First-principles data

1. MgGeP2 in I-42d: hybrid DFT (HSE06) calculated direct gap Eg^dir 2.11 eV, calculated fundamental gap including spin–orbit effects 2.10 eV, D_calc 2.99 g/cm³, energy above the lowest-energy combination of other phases 3 meV/atom [observed: MgGeP2 (sphalerite, F-43m): band gap = 2.0 eV, density = 2.92 g/cm³ (298 K, X-ray)]
2. ZrSb in P2_13, no. 198, (1 1 0) slab: r2SCAN+rVV10 specific surface energy 1.41 J/m2
3. chalcostibite CuSbS2 in Pnma: r2SCAN+rVV10 compression modulus 56 GPa [observed: bulk modulus = 49 GPa (single crystal, synchrotron single-crystal XRD in neon)]
4. Nd2RhAg in P2_1/m, no. 11, (2 0 -1) slab: DFT (r2SCAN) specific surface energy 0.92 J/m2
5. MnCoCuGe2 in P3m1, no. 156: DFT (r2SCAN) D_calc 7.62 g/cm³, energy above the lowest-energy combination of other phases 63 meV/atom, E_coh per atom 4.00 eV atom⁻¹, electronic density of states at the Fermi level N(EF) 0.33 per eV per atom
6. perovskite lanthanum scandate, gap: HSE06, wavelength: 589, thickness: 500: an independent-particle absorption spectrum (r2SCAN, shifted to HSE06's gap) calculated absorption onset offset E_onset − Eg 0.18 eV, refractive index at 589 nm 2.08, birefringence (λ = 589 nm) 0.037 [observed: LaScO3 (Pnma): refractive index = 2.15 (film, ellipsometry at 400 nm)]
7. Nb5N6 in P6_3/mcm, no. 193, (11-22) slab: DFT (r2SCAN) WF 4.03 eV
8. vanadium dioxide(M1): r2SCAN, harmonic lowest zone-center optical phonon frequency from r2SCAN (imaginary modes shown as negative) -144 1/cm, ω_max(Γ) (r2SCAN, no LO-TO splitting) 667 1/cm, r2SCAN minimum phonon frequency ω_min over cell-doubling modes (< 0 if imaginary) -165 1/cm, wavenumber of the largest imaginary mode at the r²SCAN level (written as negative, 0 if absent) -165 1/cm, highest frequency in the r²SCAN phonon dispersion 667 1/cm [observed: highest zone-centre phonon = 710 cm⁻¹ (low-temperature phase, infrared-active, E perpendicular to a_m, infrared spectroscopy)]